DFT results

an estimate of Ce³⁺'s light (r²SCAN+U ΔSCF and a learned potential's force constants) gives CaZnS2O8 (C2/m) (site: Zn) an estimated Stokes shift for trivalent cerium of 0.19 eV and an estimated FWHM of each of the two Ce³⁺ emission bands at 300 K of 176 meV.
r²SCAN predicts that ScRbO2 (P212121) has a modulus of rigidity of 21 GPa and a modulus of elasticity of 55 GPa.
r²SCAN gives tetragonal β-Bi2O3 a mean atomic volume of 17.4 Å^3/atom. As measured, it has a volume of 16.88 Å³/atom (diffraction).
r²SCAN predicts that a (0001)-oriented surface of Hf11N12 (R-3m) (remark: on (0001), O next to Hf, H to N) has a H2O dissociated-state energy with the fragments next to each other (r2SCAN meta-GGA) of -1.76 eV.
the study of adsorption in HSE06+D4 (starting from r²SCAN's structures) predicts that a (10-10)-oriented surface of Sn10Au4Pd11IrSb6 (P-3m1) (remark: on one of two sides that nearly tie) has a HSE06-D4 Ead of S of -0.44 eV and an E_ads(H) − E_ads(S) (HSE06+D4) of 0.06 eV.
r²SCAN+U+rVV10 gives a (110)-oriented surface of cubic perovskite CuLaO3 a WF of 6.22 eV.
the study of a defect (r²SCAN, against HSE06's band edges) gives Be on Al's site in YAl3S6 (R3) a formation energy of the defect with the Fermi level at mid-gap, under growth conditions that favour it of 0.36 eV.
a calculation of effective masses (r²SCAN on HSE06's structure, without spin-orbit coupling) predicts that Al2GaLiO2N2 (P21) (remark: or more) has a hole effective mass in the heaviest direction of 50 m0.
HSE06 predicts that In2BaO4 (Fd-3m) has a mean atomic volume of 16.0 Å^3/atom. When In2BaO4 (P21/c) is measured, the volume is 14.68 Å³/atom (diffraction).
r²SCAN predicts that LaPdNH2 (P4/mmm) (face: (0 0 1)) has a Wulff-averaged surface energy of 0.97 J m⁻², a relative area of the most exposed facet family in the Wulff construction of 43 %, a flatness of the Wulff polyhedron of 1.03, an equilibrium crystal shape (ECS) elongation of 1, an ECS sphericity of 0.93 and an E_form (5 nm NP) of -0.586 eV per atom.
r²SCAN gives a (101)-oriented surface of L10 PdFe (P4/mmm) a WF of 4.61 eV.
r²SCAN gives TiY2Sb4F30 (C2/m) a Wulff-averaged surface energy of 0.14 J m⁻², a relative area of the most exposed facet family in the Wulff construction of 57 %, a flatness of the Wulff polyhedron of 2.49, an equilibrium crystal shape (ECS) elongation of 1.2, an ECS sphericity of 0.72 and an E_form (5 nm NP) of -3.010 eV per atom.
HSE06 gives cuprite (Cu2O) a computed smallest direct gap of 1.96 eV, a mass density of 6.05 g/cm³ and an E_compound − E_competing phases of -13 meV atom⁻¹. Experiment gives it a band gap of 2.1 eV (cuprite) and a density of 6 g/cm³ (cubic).
r²SCAN gives AlRh4Fe5 (Amm2) a formation energy from the elements of -0.40 eV per atom.
HSE06 predicts that Mg2Cu3SbO6 (C2/m) has a computed smallest direct gap of 2.51 eV and a mass density of 5.30 g/cm³.
HSE06 gives ZnMgSi2As4 (I-4) a net spin moment of 0.00 μ_B/atom.
r²SCAN predicts that Mg4TeSe3 (P-43m) has a r2SCAN-calculated ε_inf of 4.46.
r²SCAN+rVV10 predicts that H2SiCO (P4/m) has a mass density of 1.93 g/cm³, an E_compound − E_competing phases of 39 meV atom⁻¹ and a cohesive energy Ec of 5.08 eV per atom.
r²SCAN predicts that Hg2Pd4SbTe2 (P63/mmc) has a mean atomic volume of 21.4 Å^3/atom.
GGA-PBEsol gives KNb13O33 (Pmmm) a formation energy from the elements of -2.68 eV per atom.
r²SCAN+rVV10 predicts that the (100) surface of Sc6Cu2O (P21/c) has a surface energy γ of 1.78 J m⁻².
r²SCAN+rVV10 gives interstitial Ag in In4Se3S3 (I41md) (remark: may include the filling of a band) a binding energy Eb of one inserted Ag atom of -0.33 eV.
r²SCAN predicts that a (0001)-oriented surface of Re3CO (P-3m1) has a WF of 6.52 eV.
derived from HSE06, and from the study of self-trapping (r²SCAN, with the carrier's self-interaction removed), with any spin-orbit correction gives Cs2CuAlCl5F (P-1) a computed conduction band minimum relative to the small hole polaron level, with any spin-orbit correction to Eg of 2.55 eV.